Simulation summary

Formula & Space group & Case & measured & Theory & Remark & Result \\
\hline
A15 V3Si & Pm-3n & -2% biaxial strain in the (001) plane & unstrained V3Si (Pm-3n): volume = 13.24 Å³/atom (diffraction) & DFT-PBE & - & average volume per atom 12.8 Å^3/atom \\
tetragonal In6P3As2Sb & P-4m2, No. 115 & at 6 GPa & - & DFT-PBEsol & - & (V − V0)/V0 -8.069 % \\
tetragonal VHfCN & P4/mmm, No. 123 & +1% biaxial strain in the (001) plane & - & DFT-PBE & doubtful & spin polarization near the Fermi level 17.75 %; maximum local spin moment 0.315 μB; energy difference ΔE with respect to the unstrained lattice 3.832 meV/atom \\
trigonal ordered In0.5Ga0.5S0.5Se0.5 & P3m1, No. 156 & +3% biaxial strain in the (0001) plane & - & PET-OMat-S+D3(BJ) (machine-learned potential) & - & average volume per atom 26.4 Å^3/atom \\
rhombohedral ZrSi5N8 & R-3m, No. 166 & - & - & DFT-PBE & - & hole effective mass (harmonic mean over directions) 0.618 m0 \\
monoclinic ordered Sn0.5Ge0.25Si0.25O2 & Pm, No. 6 & +1.5% biaxial strain in the (001) plane, other dimensions held & - & rigid-ion Morse (force field) & - & energy difference ΔE with respect to the unstrained lattice 7.662 meV/atom; ⟨σ∥⟩ (tension positive) 7.618 GPa \\
rutile TiO2 & P42/mnm & +1% uniaxial strain along [100] & unstrained TiO2 (P42/mnm): volume = 10.41 Å³/atom (diffraction) & GFN1-xTB (tight binding) & - & average volume per atom 9.3 Å^3/atom \\
monoclinic YInGa2N4 & Cm, No. 8 & - & - & HSE06@PBE & - & calculated VBM–CBM gap 1.51 eV \\
tetragonal SnSi2C3 & I-4m2, No. 119 & +2.4% biaxial strain in the (001) plane & - & HSE06@PBE & - & calculated VBM–CBM gap 2.16 eV \\
monoclinic PtRuNi2Si4 & Pm, No. 6 & - & - & DFT-r2SCAN & doubtful: it includes the strain energy of another functional's geometry & enthalpy of formation -0.57 eV atom⁻¹ \\
Mo4SSe3Te4 & P3m1 & - & - & optB88-vdW & - & calculated VBM–CBM gap 0.00 eV \\
orthorhombic Li7Pb2 & Cmmm, No. 65 & -0.75% uniaxial strain along [100] & unstrained Li7Pb2 (P-3m1): volume = 18.66 Å³/atom (diffraction) & DFT-PBE & - & average volume per atom 18.7 Å^3/atom \\
NaLiS2 & P63/mmc & +0.75% biaxial strain in the (0001) plane & - & SevenNet-l3i5+D3(BJ) (machine-learned potential) & - & energy difference ΔE with respect to the unstrained lattice 0.489 meV/atom; ⟨σ∥⟩ (tension positive) 0.560 GPa \\
LiNbO3-type MgTiO3 & R3c & - & - & MACE-MPA-0 (machine-learned potential) & - & softest optical mode frequency at q = 0 (negative if unstable) 227.4 cm^-1 \\
orthorhombic GaB3N2As2 & Pmm2, No. 25 & - & - & rev-vdW-DF2 & doubtful: the gap is so narrow that the bands may be inverted & hole effective mass (harmonic mean over directions) 0.310 m0 \\
orthorhombic sodium metasilicate (Na2SiO3) & Cmc2_1, No. 36 & -2.4% biaxial strain in the (010) plane & - & DFT-PBEsol & - & longest Si bond length in the first coordination shell 1.688 angstrom; εzz (z normal to the (010) plane) 1.996 % \\
Cs6OI4 & R-3c & - & - & HSE06@PBE & - & calculated direct band gap 3.555 eV \\
orthorhombic AgCuIn2 & Pmm2, No. 25 & at 16 GPa & - & DFT-r2SCAN & - & a-axis length 3.010 angstrom; b-axis length 4.257 angstrom; unit-cell parameter c 5.165 angstrom; theoretical density 10.06 g/cm3; mean distance to the closest neighbouring atom 2.731 angstrom; shortest In nearest-neighbour distance 2.722 angstrom \\
hexagonal PtSTe & P-6m2, No. 187 & - & - & SCAN & - & near-Fermi-level density of states (DOS, window half-width ≈ 0.2 eV) 0.559 states/eV per atom \\
hexagonal TaRuN2 & P-6, No. 174 & - & - & DFT-r2SCAN & - & near-Fermi-level density of states (DOS, window half-width ≈ 0.4 eV) 0.564 states/eV per atom \\
HfSeS & P-3m1 & -1.5% biaxial strain in the (0001) plane & - & PET-MAD-S 1.6+D3(BJ) (machine-learned potential) & - & energy difference ΔE with respect to the unstrained lattice 5.067 meV/atom; ⟨σ∥⟩ (tension positive) -2.344 GPa \\
NaIn5S8 & F-43m & - & - & PET-MAD-S 1.6 (machine-learned potential) & - & bulk modulus B0 62 GPa \\
orthorhombic GaInBN3 & Amm2, No. 38 & - & - & DFT (LDA) & - & calculated VBM–CBM gap 0.48 eV \\
orthorhombic Ta2W3 & Fmmm, No. 69 & -2% uniaxial strain along [100] & - & EAM (force field) & - & energy difference ΔE with respect to the unstrained lattice 5.655 meV/atom; uniaxial stress σ (positive in tension) -5.438 GPa \\
trigonal CoPd & P3m1, No. 156 & no spin & - & WC & - & near-Fermi-level density of states (DOS, window half-width ≈ 0.2 eV) 2.792 states/eV per atom \\
orthorhombic Ba2FeVO6 & Pmm2, No. 25 & - & - & DFT-PBE & doubtful: it includes the strain energy of another functional's geometry & enthalpy of formation -2.45 eV atom⁻¹ \\
cubic Mn3NF12 & Im-3m, No. 229 & - & - & DFT-r2SCAN & - & net magnetic moment μ 0.75 μ_B/atom \\
hexagonal CdNi2Si & P6_3/mmc, No. 194 & - & - & DFT-PBEsol & - & near-Fermi-level density of states (DOS, window half-width ≈ 0.2 eV) 0.483 states/eV per atom \\
WMo & Cmmm & - & - & DFT-PBE & - & enthalpy of formation 0.00 eV atom⁻¹ \\
tetragonal Ca2TiMnO6 & P4/mmm, No. 123 & - & - & DFT-PBE & not the ground state & maximum local spin moment 2.617 μB \\
trigonal W2MoO9 & P-3m1, No. 164 & +2.4% biaxial strain in the (11-20) plane & - & DFT-r2SCAN & doubtful & electron band mass 0.24 m0 \\
cubic silver(I) selenide (Ag2Se) & Pn-3m, No. 224 & - & Ag2Se (P212121): band gap = 0.2 eV (polycrystal) & DFT-HSE06 & - & calculated VBM–CBM gap 2.67 eV \\